DFT results

HSE06, as a correction to r²SCAN+rVV10 run on tetragonal ordered HgIn0.5Ga0.5AlS4 (102) surface (P-4, no. 81) (remark: a learned potential puts a cut that couldn't be used 0.09 J/m² lower) finished: HSE06 ionization potential of the most stable surface = 7.21 eV, electron affinity (EA) from the HSE06 hybrid functional = 4.19 eV
DFT (PBEsol) run on hexagonal Ni2Sn (0001) surface (P6_3/mmc, no. 194), spin-unpolarized (remark: perhaps lowered by a distortion) finished: specific surface energy = 1.27 J m-2
hybrid DFT (HSE06) run on TlTaF8 (Fmm2) finished: calculated E_g = 5.46 eV
DFT (PBEsol) run on monoclinic CaLa6ThC10 (P2/m, no. 10) finished: magnetic moment = 0.00 μB/atom
DFT (r2SCAN) run on CuAgAl (P4/nmm), (110) surface finished: work function φ = 4.40 eV
r²SCAN+rVV10 run on RbKTi4W10Bi2 (P4/nmm) finished: mean atomic volume = 21.0 Å3/atom
G₀W₀@r²SCAN run on hexagonal Zn2Mo3O8 (P6_3mc, no. 186), start: r²SCAN finished: lowest direct E_g^QP (G0W0 from r2SCAN) = 2.94 eV, smallest vertical gap minus band gap by single-shot GW on r2SCAN orbitals = 0.00 eV; vs experiment: smallest direct gap 1.9 eV (single crystal, photoelectrochemical photocurrent spectrum)
r²SCAN+rVV10 run on monoclinic Rb4Sn2Te7 (111) surface (C2/c, no. 15) (remark: about 0.4 eV more on a face of like energy) finished: ionization potential (semilocal DFT) = 4.69 eV, EA (semi-local DFT) = 3.26 eV
DFT (r2SCAN) run on tetragonal VW12Pb (P4/nmm, no. 129) finished: calculated E_g = 0.00 eV
r²SCAN+U run on tetragonal CuNiO2 (001) surface (I4_1/amd, no. 141) finished: specific surface energy = 0.64 J m-2
a hybrid's calculation of manganese's light (HSE06 ΔSCF on r²SCAN+U's structure, scaled to measurement) run on Mg2ZnTeO6 (Pna21) finished: E_em(Mn²⁺) = 1.43 eV
r²SCAN+rVV10 run on rhombohedral Li2Mo3Te4 (01-12) surface (R3, no. 146) (remark: may be polar) finished: specific surface energy = 0.54 J m-2